{"compound": "tetragonal V₂Ru₃Zn", "space_group": "P4/mmm", "method": "r²SCAN+rVV10", "volume [Å³/atom]": 13.3}
{"compound": "cubic MnPd₂Ga", "space_group": "Fm3̄m", "method": "LDA", "N(E) within ~0.2 eV of EF [states/eV per atom]": 0.517, "Fermi-surface average of vF [10⁵ m/s]": 5.603, "spin polarization near the Fermi level [%]": -23.87, "maximum local spin moment [μB]": 3.550}
{"compound": "hexagonal AlNiP", "space_group": "P6̄m2", "system": "in the unit cell of MgNiP", "method": "GAM", "computed energy band gap [eV]": 0.00}
{"compound": "tungstenite (WS₂)", "space_group": "P6₃/mmc", "system": "-1.5% uniaxial strain parallel to [11̄00]", "method": "GFN1-xTB (tight binding)", "remark": "doubtful: it relaxed to a cell whose proportions differ from the given one's by over 8%", "volume [Å³/atom]": 16.9, "measured": "unstrained WS2 (P63/mmc): volume = 17.68 Å³/atom (diffraction)"}
{"compound": "monoclinic ordered Sr₀.₅Ca₀.₅PbTe₀.₅SeS₀.₅", "space_group": "Pm", "method": "PBEsol", "mh* (harmonic average over directions) [m_e]": 0.323, "shear modulus (VRH average) [GPa]": 26.81, "VRH-averaged elastic modulus E [GPa]": 67.92, "highest Γ-point phonon frequency of the simulation cell [1/cm]": 202.3, "energy of mixing ΔE_mix (reference states: SrCaPb₂TeS₃ and SrCaPb₂TeSe₃, both in space group Pm) [meV atom⁻¹]": -12.90, "Poisson's ratio (Voigt–Reuss–Hill average)": 0.267}
{"compound": "orthorhombic Ni₅Pb", "space_group": "Cmmm", "method": "r²SCAN", "volume [Å³/atom]": 12.4}
{"compound": "tetragonal Tl₃BiTe₄", "space_group": "I4/mmm", "method": "HSEsol", "volume [Å³/atom]": 31.9}
{"compound": "orthorhombic WMoSi", "space_group": "Pmmn", "method": "HSE06", "computed energy band gap [eV]": 0.00}
{"compound": "tetragonal GeS2", "space_group": "I-42d", "method": "HSE06", "computed lowest direct bandgap [eV]": 3.850}
{"compound": "monoclinic ordered WSe₀.₇₅S₀.₂₅Te", "space_group": "Cm", "method": "r²SCAN+D3(BJ)", "average nearest-neighbor distance around Se (CN = 3) [Å]": 2.534, "average nearest-neighbor distance around S (CN = 3) [Å]": 2.409}
{"compound": "tetragonal SrAu₂P", "space_group": "I4̄m2", "method": "PBEsol", "formation energy from the elements [eV per atom]": -0.67}
{"compound": "monoclinic ordered MgSb₁.₅As₀.₅", "space_group": "C2", "method": "HSE06", "computed energy band gap [eV]": 1.35}
{"compound": "orthorhombic Hf₃NbC₄", "space_group": "Pmmm", "method": "HSE06", "computed energy band gap [eV]": 0.00}
{"compound": "rhombohedral PbZn₄S₂Se₃", "space_group": "R3m", "method": "LDA", "electron effective mass m* [m_e]": 0.90}
{"compound": "rhombohedral CdPbO₃", "space_group": "R3̄", "system": "in the unit cell of CdSnO₃", "method": "AK13", "computed energy band gap [eV]": 0.95}
{"compound": "tetragonal Sr₂MnSnO₆", "space_group": "I4/m", "method": "PBEsol", "maximum local spin moment [μB]": 2.500}
{"compound": "HgGaAlS3Se", "space_group": "P1", "method": "MS2", "electron effective mass m* [m_e]": 0.21}
{"compound": "monoclinic YNbO₄", "space_group": "P2/c", "system": "at p = 5 GPa", "method": "rev-vdW-DF2", "volume [Å³/atom]": 12.0, "measured": "YNbO4 (C2/c) at ambient pressure: volume = 12.36 Å³/atom (diffraction)"}
{"compound": "trigonal VMoSi₂C₄", "space_group": "P3m1", "system": "in the unit cell of WMoSi₂C₄", "method": "PBEsol", "e-ph resistivity at 300 K (I ∥ ab) [μΩ cm]": 163.1, "phonon resistivity ρph parallel to c at T = 300 K [μΩ cm]": 148.3, "electron-phonon coupling parameter": 0.922, "electron mean free path (EMFP) at 300 K [nm]": 1.563}
{"compound": "monoclinic TaPtSe₃Te", "space_group": "Cm", "system": "(100) in-plane biaxial strain of -2.4%", "method": "HSE06+D3(BJ)", "computed energy band gap [eV]": 0.00}
{"compound": "tetragonal CrFe₂Rh", "space_group": "I4/mmm", "method": "PBEsol", "remark": "doubtful", "longitudinal wave velocity of the polycrystalline aggregate [km s⁻¹]": 5.469, "isotropic aggregate VS [km s⁻¹]": 3.488, "θD from elastic constants [K]": 501.2}
{"compound": "tetragonal SrCoZn₆", "space_group": "P4/mmm", "method": "r²SCAN+rVV10", "N(E) within ~0.2 eV of EF [states/eV per atom]": 0.453, "spin polarization near the Fermi level [%]": -7.84, "maximum local spin moment [μB]": 1.675}
{"compound": "Cu4Zn2Ge2Se5S3", "space_group": "P1", "method": "PBEsol", "remark": "doubtful: the gap is so narrow that the bands may be crossed or inverted", "computed energy band gap [eV]": 0.12}
{"compound": "monoclinic InTaO₄", "space_group": "C2/m", "system": "-0.75% uniaxial strain parallel to [010]", "method": "r²SCAN", "total (electronic + ionic) dielectric constant": 13.8}
{"compound": "orthorhombic CsPSO₂", "space_group": "Immm", "method": "r²SCAN+D3(BJ)", "remark": "doubtful: it includes the strain energy of another functional's geometry", "formation energy from the elements [eV per atom]": -1.75}
{"compound": "rutile SnO₂", "space_group": "P4₂/mnm", "system": "shear strain of +3% between the [001] and [110] directions", "method": "HSE06", "computed energy band gap [eV]": 2.79, "measured": "SnO2 (P42/mnm): band gap = 3.5 eV (n-type electrode)"}
{"compound": "BaCaO2", "space_group": "P4/mmm", "method": "HSE06", "minimum optical phonon frequency ω_min at the Γ point (imaginary modes negative) [1/cm]": -193.0}
{"compound": "monoclinic Ti₅Al₂", "space_group": "C2/m", "system": "at p = 6 GPa", "method": "EAM (force field)", "minimum optical phonon frequency ω_min at the Γ point (imaginary modes negative) [1/cm]": 121.0}
{"compound": "LiAlSiO4", "space_group": "I-4", "method": "r²SCAN", "density ρ [g/cc]": 2.603, "average nearest-neighbor distance [Å]": 1.708, "unit cell dimension a [Å]": 4.596, "cell parameter along the c axis [Å]": 7.608, "mean distance between the lithium site and the 4 closest atoms [Å]": 2.059, "measured": "LiAlSiO4 (eucryptite): density = 2.667 g/cm³"}
{"compound": "orthorhombic Si₃CSn₂", "space_group": "Imm2", "method": "HSE06", "formation energy from the elements [eV per atom]": 0.53}
{"compound": "rhombohedral Sc₂AsO", "space_group": "R3̄m", "method": "r²SCAN", "electrical resistivity at 300 K [μΩ cm]": 91.0}
{"compound": "orthorhombic CaHN", "space_group": "Pnma", "method": "evGW0@r²SCAN", "computed lowest direct bandgap [eV]": 4.261}